Calculated properties

SevenNet-l3i5 (machine-learned potential) gives FeCo2Pt [No. 8] (under uniaxial strain of +1.5% in the [001] direction) an average volume per atom of 12 Å³ per atom. GGA-PBEsol predicts that Ag2NiSn [No. 59] (external pressure of 5 GPa) has an average volume per atom of 16 Å³ per atom. Experiment gives Ni2CuSn (Fm-3m) at ambient pressure a volume of 13.05 Å³/atom (diffraction). r2SCAN meta-GGA gives Ni2CuSn [No. 38] (external pressure of 1.5 GPa) an average volume per atom of 13 Å³ per atom. GGA-PBE gives Cd4SeTe3 [No. 160] (external pressure of 2 GPa) an average volume per atom of 33 Å³ per atom.